First-principles data

Formula, Symmetry, experiment, Theory, Volume [Å³ per atom]
V, Im-3m, volume 13.78 Å³/atom (diffraction), GGA-PBEsol, 13
MgCdSn2O6, Pmc21, -, GGA-PBE, 12
CdZn5S4Se2, Cm, -, Stillinger-Weber (force field), 22
YScTa2O8, P1, -, MACE-MPA-0 (machine-learned potential), 12
GaAl5PSb5, Pm, -, PET-OMat-S (machine-learned potential), 28
SrRu2As2, I4/mmm, -, PET-OMat-S (machine-learned potential), 20
MgCdZnO3, Cm, -, GGA-PBEsol, 13
W2CoNi, Pmmm, -, GGA-PBEsol, 13
Li2Pt3B, P4332, volume 12.84 Å³/atom (diffraction), GGA-PBEsol, 13
ZnAl2O4, Cmcm, ZnAl2O4 (Fd-3m): volume 9.44 Å³/atom (diffraction), GGA-PBEsol, 9
Bi4Te5Se, R3m, -, PET-MAD-S 1.6+D3(BJ) (machine-learned potential), 34
La2ThIr3Cd3, Amm2, -, r²SCAN, 23